* Au₂NpSn₂ (space group I4/mmm, #139): r²SCAN (remark: not the ground state) cell volume per atom 24 Å³ per atom
* Pt₂ScZn₂ (space group P4/mmm, #123): GGA-PBEsol lowest Γ-point phonon frequency excluding acoustic modes (imaginary reported as negative) 70.96 1/cm
* AgCuSnTe₄Zn (space group Aem2, #39): r²SCAN mass per unit volume 5.910 g/cm³, ⟨dNN⟩ 2.621 Å, a-axis length 8.849 Å, cell parameter along the b axis 8.872 Å, c lattice constant 12.40 Å
* AlGaNp (space group P6/mmm, #191), +2.4% biaxial strain parallel to (0001): GGA-PBEsol strain along the (0001) plane normal -1.657 %
* Pd₅Ti₃ (space group P4/mmm, #123), at 5 GPa: r²SCAN density of states N(E) averaged over approximately EF ± 0.2 eV 0.614 states/eV per atom
* GeMo₃Nb₃Si (space group R3, #146): GGA-PBEsol (remark: without LO-TO splitting) highest-frequency Γ mode without LO–TO splitting 310 1/cm
* ordered Sr₀.₅Ca₀.₅Au₂Sn₂ (space group P4mm, #99): GGA-PBEsol enthalpy of formation -0.6 eV/atom
* BiIrTe (space group Pmn2₁, #31): SCAN (remark: doubtful: it includes the strain energy of another functional's geometry) enthalpy of formation -0.3 eV/atom
* Fe₇Ni (space group I4/mmm, #139): GGA-PBEsol (remark: without LO-TO splitting) highest-frequency Γ mode without LO–TO splitting 303 1/cm
* ordered Hf₁.₅Ti₀.₅CS (space group P3̄m1, #164), +2.4% biaxial strain parallel to (0001): TPSS (remark: doubtful: the average over energy may be far from the value at the Fermi level itself, and can even change the other way) density of states N(E) averaged over approximately EF ± 0.4 eV 0.245 states/eV per atom
* Ba2OTe (space group P4/nmm): SCAN0 calculated Eg^dir 3.530 eV, median energy of optical transitions 7.401 eV; vs experimental value: band gap = 2.93 eV (single crystal, optical absorption edge)
* ClHN₂Pb₄ (space group R3̄m, #166): r²SCAN cell volume per atom 20 Å³ per atom